{"formula": "Y3Zn2Ga", "sg": "P-3m1", "xc": "r2SCAN", "density [g/cm³]": 5.698, "mean distance to the nearest neighbour [Å]": 3.030, "lattice constant a [Å]": 5.042, "lattice constant c [Å]": 6.185, "mean distance from the Y site to its first shell of neighbours [Å]": 3.248}
{"formula": "Mg4SnS5", "sg": "Immm", "xc": "r2SCAN", "density [g/cm³]": 3.253, "mean distance to the nearest neighbour [Å]": 2.608, "lattice constant a [Å]": 3.738, "lattice constant b [Å]": 5.420, "lattice constant c [Å]": 18.96, "mean distance from the S site to its 6 nearest neighbours [Å]": 2.680}
{"formula": "TaPdSi", "sg": "P-62m", "xc": "r2SCAN", "density [g/cm³]": 11.66, "mean distance to the nearest neighbour [Å]": 2.498, "lattice constant a [Å]": 6.397, "lattice constant c [Å]": 3.804, "mean distance from the Ta site to its 11 nearest neighbours [Å]": 2.829}
{"formula": "Na3AlP2", "sg": "Ibam", "xc": "r2SCAN", "density [g/cm³]": 1.958, "mean distance to the nearest neighbour [Å]": 2.634, "lattice constant a [Å]": 6.759, "lattice constant b [Å]": 13.20, "lattice constant c [Å]": 6.003, "mean distance from P to its 2 nearest neighbours [Å]": 2.413, "lab value": "density 1.94 g/cm³ (orthorhombic, calculated from X-ray cell), a = 6.773, b = 13.194, c = 6.077 Å (diffraction, on the paper's own axes)"}
{"formula": "Ag2Pd2SnSb", "sg": "P4mm", "xc": "r2SCAN", "density [g/cm³]": 9.813, "mean distance to the nearest neighbour [Å]": 2.737, "lattice constant a [Å]": 3.975, "lattice constant c [Å]": 7.166, "mean distance from the Pd site to its 9 nearest neighbours [Å]": 2.842}
{"formula": "Nb5Ge", "sg": "Cmmm", "xc": "r2SCAN", "density [g/cm³]": 8.511, "mean distance to the nearest neighbour [Å]": 2.801, "lattice constant a [Å]": 4.427, "lattice constant b [Å]": 13.63, "lattice constant c [Å]": 3.474, "mean distance from Nb to its 8 nearest neighbours [Å]": 2.837}
{"formula": "MgAgBr3", "sg": "R-3", "xc": "r2SCAN", "density [g/cm³]": 4.550, "mean distance to the nearest neighbour [Å]": 2.634, "lattice constant a [Å]": 6.990, "lattice constant c [Å]": 19.25, "mean distance from the Br site to its 3 nearest neighbours [Å]": 2.669}
{"formula": "ZrNiSi", "sg": "Pnma", "xc": "r2SCAN", "density [g/cm³]": 6.634, "mean distance to the nearest neighbour [Å]": 2.470, "lattice constant a [Å]": 6.468, "lattice constant b [Å]": 3.801, "lattice constant c [Å]": 7.250, "mean distance from the Ni site to its 4 nearest neighbours [Å]": 2.401, "lab value": "a = 6.47, b = 3.815, c = 7.263 Å (quoted from experiment, on the paper's own axes)"}